Simulation summary

hybrid DFT (HSE06) predicts that Zr5Ru3 (P4/mmm) (-2.25% uniaxial strain parallel to [110]) (remark: without LO-TO splitting) has a highest Γ-point phonon frequency of 264 cm^-1.

r2SCAN+rVV10 predicts that Cd6SSe2Te3 (Pm) has a formation energy of -0.62 eV atom⁻¹.

DFT (r2SCAN) predicts that Ba6BiSb2Br3 (C2/m) (remark: doubtful) has an electron effective mass of 0.43 m_e.

PET-MAD-S 1.6 (machine-learned potential) predicts that AlGeO3 (P-31m) has a V/N of 11.7 A^3/atom.

optB88-vdW gives Hf2AuCu (P4/mmm) (remark: doubtful: it includes the strain energy of another functional's geometry) a formation energy of -0.27 eV atom⁻¹.

As measured, unstrained Al4SiC4 (P63mc) has a volume of 11.20 Å³/atom (298 K, diffraction). DFT-PBEsol predicts that Al4SiC4 (P63mc) ((0001) biaxial strain, ε = -0.75%) has a V/N of 11.1 A^3/atom.

BEEF-vdW gives Sn2Ge3S2Te3 (Cm) (remark: doubtful: it relaxed to a cell whose proportions differ from the given one's by over 8%) a formation energy of -0.23 eV atom⁻¹.

In the lab, In2S (phase not stated) shows a density of 5.87 g/cm³. DFT (r2SCAN) gives In2S (R-3m) a lattice parameter along the a axis of 3.938 Å, a lattice parameter c of 33.85 Å, a mass per unit volume of 5.734 g/cc and an average nearest-neighbor distance of 2.815 Å.

GW (G0W0 from HSE06) predicts that B4P3N (Imm2) ((010)-plane biaxial strain: +3%, cell clamped out of plane) has a calculated electronic band gap of 1.16 eV.

DFT-PBEsol predicts that HfNiGe2 (P4/nmm) has a D(E) averaged from about 0.2 eV below to about 0.2 eV above EF of 0.585 states/eV per atom, a G_VRH of 75.96 GPa, an E_VRH of 192.7 GPa, a c11 of 220.5 GPa, a c12 of 86.80 GPa and a c13 of 107.7 GPa.

r2SCAN+rVV10 gives FeInF6 (R-3) (remark: not the ground state) a V/N of 12.9 A^3/atom.

DFT (r2SCAN) gives Ni3InSn2 (R32) a calculated electronic band gap of 0.00 eV.

r2SCAN+D3(BJ) predicts that HfZrTiSe6 (P312) has a V/N of 24.2 A^3/atom.

DFT (r2SCAN) predicts that La2PdGe (Amm2) has a mass per unit volume of 7.077 g/cc, an average nearest-neighbor distance of 2.986 Å, a lattice parameter along the a axis of 4.435 Å, a b lattice parameter of 4.216 Å, a lattice parameter c of 11.47 Å and a ⟨d⟩ from the La site to its 13 NNs of 3.541 Å.

r2SCAN+D3(BJ) gives ReSeTe (Pm) a D(E) averaged from about 0.2 eV below to about 0.2 eV above EF of 0.253 states/eV per atom.

AM05 gives SrMgCu2Zn2 (P-3m1) a D(E) averaged from about 0.2 eV below to about 0.2 eV above EF of 0.444 states/eV per atom.

MACE-MPA-0 (machine-learned potential) gives VCu2 (Cmcm) (remark: without LO-TO splitting) a highest Γ-point phonon frequency of 225 cm^-1.

DFT-PBEsol predicts that BaIrAsO6 (P312) has a formation energy of -1.58 eV atom⁻¹.

PET-OMat-S (machine-learned potential) predicts that infinite-layer LaNiO2 ((001)-plane biaxial strain: -2.4%, cell clamped out of plane) has an elastic strain energy of 19.87 meV per atom and an avg. in-plane stress (+ = tension) of -10.37 GPa.

hybrid DFT (HSE06) gives ZnPbBi2 (I-42d) a calculated electronic band gap of 0.00 eV.

DFT-PBEsol predicts that Hf2IrNi3 (R-3m) has an incompressibility of 219 GPa.

PET-OMat-S (machine-learned potential) predicts that NdOs2Al2B (P4/mmm) has a lowest Γ-point phonon frequency excluding acoustic modes (imaginary reported as negative) of 64.56 cm^-1.

DFT-PBEsol predicts that Ag2CuSbTe4 (I-42m) (+1% uniaxial strain parallel to [100]) has a D(E) averaged from about 0.2 eV below to about 0.2 eV above EF of 0.445 states/eV per atom, an elastic strain energy of 0.216 meV per atom and a σ (uniaxial, tension positive) of 0.236 GPa.

DFT-PBEsol gives CsCl-type RhHf (remark: without LO-TO splitting) a highest Γ-point phonon frequency of 148 cm^-1.